| Compound | Space group | Case | Functional | Remark | Result | expt. |
|---|---|---|---|---|---|---|
| B<sub>6</sub>InSb<sub>7</sub> | No. 160 | - | RPBE | - | formation enthalpy 0.37 eV per atom | - |
| CoMn<sub>4</sub>P | No. 124 | - | GGA-PBE | doubtful | volumetric mass density 7.897 g/cm³ | - |
| InGaSSe | P3m1 | - | HSE06 | - | computed minimum vertical band gap 1.532 eV | - |
| Al<sub>3</sub>GaSr | No. 65 | - | GGA-PBE | - | mean atomic volume 22.0 Å³ per atom | - |
| HfZrTa2O8 | C222 | - | GGA-PBE | doubtful | D(E) averaged from about 0.4 eV below to about 0.4 eV above E<sub>F</sub> 0.460 states/eV per atom | - |
| C<sub>2</sub>PbSi<sub>2</sub>Sn | No. 156 | - | SevenNet-l3i5 (machine-learned potential) | without LO-TO splitting | highest optical phonon frequency at Γ 803 cm^-1 | - |
| AgAlCu | No. 44 | - | GGA-PBEsol | - | computed bandgap energy 0.00 eV | - |
| HgS<sub>2</sub>Zn | No. 186 | - | GGA-PBE | - | softest optical mode frequency at q = 0 (negative if unstable) 23.22 cm^-1 | - |
| cubic BaSnO3 | Pm-3m | -1% biaxial strain in the (111) plane | PET-OMAD-S (machine-learned potential) | - | E(ε) − E(0) 2.704 meV atom⁻¹; half-trace of the in-plane stress tensor (compression negative) -3.129 GPa | - |
| CdF<sub>6</sub>TlV | No. 102 | - | PBE+U | - | length of lattice vector a 5.406 angstrom; lattice parameter c 10.45 angstrom | - |
| L10 iron platinum | - | - | BLYP | - | D(E) averaged from about 0.2 eV below to about 0.2 eV above E<sub>F</sub> 0.623 states/eV per atom; average electron speed at the Fermi level 5.293 10⁵ m/s; degree of spin polarisation around E<sub>F</sub> -38.99 %; largest single-site spin moment (m<sub>max</sub>) 2.894 μB | ordered moment = 2.8 μB (for Fe, by neutron diffraction, on a bulk sample) |
| O<sub>9</sub>TlW<sub>3</sub> | No. 183 | ε<sub>biax</sub> = -1.2% in the (10-10) plane | PET-OMat-S (machine-learned potential) | - | mean atomic volume 14.4 Å³ per atom | - |
| CdPbTe<sub>2</sub> | No. 156 | - | PET-OMAD-S (machine-learned potential) | - | formation enthalpy -0.22 eV per atom | - |
| InAlO3 | R3c | +1% biaxial strain in the (0001) plane | LDA | - | E(ε) − E(0) 3.045 meV atom⁻¹; half-trace of the in-plane stress tensor (compression negative) 4.774 GPa | - |
| SrTiO3 | P4mm | - | r2SCAN+SOC | doubtful | mean atomic volume 12.0 Å³ per atom | SrTiO3 (Pm-3m): volume = 11.91 Å³/atom (diffraction) |
| zirconium(IV) sulfide | No. 164 | 3 GPa | LDA | - | elastic constant C<sub>44</sub> 25.09 GPa; Poisson's ratio (Voigt–Reuss–Hill average) 0.238 | - |
| Cd<sub>3</sub>NiS<sub>4</sub> | No. 38 | - | GGA-PBEsol | - | D(E) averaged from about 0.2 eV below to about 0.2 eV above E<sub>F</sub> 0.431 states/eV per atom; degree of spin polarisation around E<sub>F</sub> -56.13 %; largest single-site spin moment (m<sub>max</sub>) 1.191 μB | - |
| Cr3Si-type Mo<sub>3</sub>Os | - | - | PET-OMAD-S (machine-learned potential) | - | mean atomic volume 15.1 Å³ per atom | volume = 15.33 Å³/atom (diffraction) |
| LaOs<sub>3</sub>Si<sub>2</sub> | No. 191 | uniaxially strained by +1% along [11-20] | GGA-PBEsol | - | lattice parameter c 3.739 angstrom; volumetric mass density 12.72 g/cm³; ⟨d<sub>NN</sub>⟩ 2.582 angstrom; shortest La–X distance (X in the first shell) 3.184 angstrom; longest La–X distance (X = first-shell neighbor) 3.739 angstrom; average transverse strain -0.362 % | - |
| Cu<sub>2</sub>PbSnTe<sub>4</sub> | No. 82 | ε<sub>biax</sub> = +1.6% in the (100) plane | SevenNet-0 (machine-learned potential) | - | mean atomic volume 33.7 Å³ per atom | - |
| Pb3HfSn2O9 | P4/mmm | - | GGA-PBE | - | electron effective mass 0.32 m_e | - |
| molybdenum disulphide | - | 2D sheet, uniaxial strain of +1.6% in the sheet plane, transverse to the shortest primitive vector, no Poisson relaxation | GGA-PBEsol | - | ⟨d<sub>NN</sub>⟩ 2.393 angstrom; vertical distance between the top and bottom atoms 3.100 angstrom; shortest Mo–X distance (X in the first shell) 2.393 angstrom; longest Mo–X distance (X = first-shell neighbor) 2.404 angstrom | - |
| cesium cobalt trichloride | No. 194 | - | GGA-PBE | - | mean atomic volume 28.1 Å³ per atom | volume = 27.09 Å³/atom (diffraction) |
| rhombohedral cesium germanium tribromide | No. 160 | - | r²SCAN | - | mean atomic volume 36.4 Å³ per atom | - |
| C<sub>5</sub>Hf<sub>6</sub> | No. 12 | - | GGA-PBEsol | - | length of lattice vector a 5.659 angstrom; b lattice parameter 9.782 angstrom; lattice parameter c 5.663 angstrom; volumetric mass density 12.71 g/cm³; ⟨d<sub>NN</sub>⟩ 2.237 angstrom; angle between the a and c axes of the conventional cell 109.5 degrees | - |
| N<sub>2</sub>TiZr | No. 123 | ε<sub>biax</sub> = +0.75% in the (100) plane | MACE-MPA-0 (machine-learned potential) | - | mean atomic volume 11.2 Å³ per atom | - |
| AlAsBBi | No. 160 | - | GGA-PBEsol | - | G<sub>H</sub> 46.17 GPa; isotropic Young's modulus in the Voigt–Reuss–Hill (VRH) scheme 114.4 GPa; elastic constant C<sub>11</sub> 143.7 GPa; elastic constant C<sub>12</sub> 39.30 GPa; elastic constant C<sub>13</sub> 31.34 GPa | - |
| Sn3Si3C4Ge2 | Cm | +1% biaxial strain in the (001) plane | GGA-PBEsol | - | longest Ge–X distance (X = first-shell neighbor) 2.606 angstrom; lattice strain perpendicular to the (001) planes -0.767 % | - |
| Mo<sub>3</sub>S<sub>8</sub>W | No. 25 | ε<sub>biax</sub> = -1% in the (010) plane | PBE+D3(BJ) | doubtful | electron effective mass 0.66 m_e | - |
| carbon | No. 206 | - | revPBE | - | computed bandgap energy 2.52 eV | C (diamond, Fd-3m): band gap = 5.45 eV (undoped) |
| simple cubic antimony | - | - | r2SCAN+SOC | doubtful | D(E) averaged from about 0.2 eV below to about 0.2 eV above E<sub>F</sub> 0.478 states/eV per atom | - |
| Al<sub>3</sub>Rh | No. 221 | - | GGA-PBEsol | - | formation enthalpy -0.49 eV per atom | - |